Calculated properties

α-tantalum hemicarbide / PW91 / volume: 14.0 A^3/atom [experiment: volume 13.77 Å³/atom (293 K, diffraction)]
ZnS in P63mc, started as P63mc (form 1) / PBEsol / volume: 19.2 A^3/atom [experiment: ZnS (8-layer polytype, P63mc): volume 19.71 Å³/atom (diffraction)]
hexagonal lanthanum chloride, at 4 GPa / r²SCAN / volume: 24.4 A^3/atom
CoNiSi4 in P4/mmm, +1.5% biaxial strain in the (001) plane / PBE / volume: 13.3 A^3/atom
Ga4AsN3 in P-43m, no. 215 / vdW-DF-cx / volume: 14.3 A^3/atom
ScBi2AlO6 in R3, no. 146, under biaxial strain of +3% in the (0001) plane / PBE / volume: 13.4 A^3/atom
ordered In0.25Ga0.75Sb in Pmm2, no. 25 / PBE / volume: 31.4 A^3/atom
delafossite copper indium oxide in R-3m, no. 166, under biaxial strain of +1.5% in the (0001) plane / PBE / volume: 14.5 A^3/atom [experiment: unstrained CuInO2 (R-3m): volume 13.60 Å³/atom (diffraction)]
α-zirconium in P63/mmc, no. 194 / PBE / volume: 23.4 A^3/atom [experiment: volume 23.28 Å³/atom (diffraction)]
ordered In0.5Ga0.5P in Cm, no. 8 / SevenNet-0+D3(BJ) (machine-learned potential) / volume: 22.7 A^3/atom
SnWSeTe3 in P3m1, no. 156, at 3 GPa / LDA / volume: 24.6 A^3/atom
In2GaP3 in Imm2 / rev-vdW-DF2 / volume: 24.4 A^3/atom